Calculated properties

AgInSnTe3Se [P1] by PET-OMAD-S (machine-learned potential) => lowest zone-center optical phonon frequency (negative if imaginary) 39.05 cm-1
CaBiAsO6 [P312] by LDA => V/N 12.6 A^3/atom
Sr2CdO3 [P-3m1] by HSE06 => calculated energy band gap 3.40 eV
NH4I [Imm2] by HSE06+BSE (remark: doubtful: the result may have an error that comes from the set-up or the analysis) => spectral position of the lowest-energy bright exciton 7.299 eV, real part of the complex refractive index at 589 nm with excitonic effects 1.645; vs measured: NH4I (Fm-3m): refractive index = 1.703 (at 589 nm, 293 K)
KInSiGeO6 [C2] by LDA => ΔHf -2.40 eV atom⁻¹
RbC2N2Br [C2/m], constrained to the KC2N2Br lattice by PBEsol (remark: without LO-TO splitting) => highest optical phonon frequency at Γ 2155 cm-1
dizirconium silicide (Zr2Si) [I4/mcm], -1.6% (001) biaxial strain by r2SCAN => V/N 19.0 A^3/atom; vs measured: unstrained Zr2Si (I4/mcm): volume = 19.29 Å³/atom (diffraction)
K3TeO4Cl [P-43m] by HSE06 => density 2.687 g/cm3, average distance from each atom to its closest neighbor 2.319 angstrom, unit-cell edge length a 5.970 angstrom, average distance from the K site to its 6 nearest neighbors 2.949 angstrom
ZrSnSSe3 [P3m1], at 1 GPa by r²SCAN+D3(BJ) => V/N 24.4 A^3/atom
InGa2AlP4 [Amm2] by r2SCAN (remark: without LO-TO splitting) => highest optical phonon frequency at Γ 416 cm-1
CaZr2Ni2 [I4/mmm], on the lattice of CaZr2Ir2 by PBEsol (remark: without LO-TO splitting) => highest optical phonon frequency at Γ 203 cm-1
TlGa3Al2As6 [P3m1], on the lattice of TlGa3Al2P6 by r²SCAN+rVV10 => calculated lowest direct bandgap 0.468 eV
Ni3PdAg [C2/c] by EAM (force field) => incompressibility 131 GPa
Ta5NbN6 [P-62m] by PBEsol => incompressibility 360 GPa
CaPtAs2O8 [C2/m], -1% (001) biaxial strain by r²SCAN+SOC => elastic strain energy 1.032 meV atom⁻¹, average in-plane normal stress (+ tensile, − compressive) -1.284 GPa
ZrTiGe2Sb2 [P4mm] by PBEsol (remark: doubtful) => ωp ∥ c 2.232 eV, ρ × λ parallel to the c axis 57.23 10⁻¹⁶ Ω m²
GaPOS3 [P1], +2.4% uniaxial strain along [001], other dimensions held by PBEsol => static dielectric constant ε0 7.8
MgAg2GeS4 [P-42m] by r2SCAN => direction-averaged hole mass mh (harmonic mean) 1.438 m_e
Sn2PtS3Se3 [Cm], -1% (001) biaxial strain by rVV10 => lowest zone-center optical phonon frequency (negative if imaginary) 50.66 cm-1
MoNb4N5 [P-6m2] by r2SCAN => V/N 10.7 A^3/atom
CaF2-type iron disilicide by PBEsol => lowest zone-center optical phonon frequency (negative if imaginary) 311.1 cm-1
LaYS2 [R3m] by PBEsol => lowest zone-center optical phonon frequency (negative if imaginary) 118.9 cm-1, phonon-induced electrical resistivity parallel to the basal plane at 300 K 18.84 micro-ohm cm, c-axis electron-phonon resistivity at 300 K 42.40 micro-ohm cm, dimensionless electron–phonon coupling λel-ph 0.143, electronic mean free path at T = 300 K 16.24 nm
LiTi2IO6 [R3] by RPA@r²SCAN => ΔHf -2.11 eV atom⁻¹
stannite CuZn2InS4, uniaxial strain ε = +1.6% along [110] by r2SCAN => calculated lowest direct bandgap 1.162 eV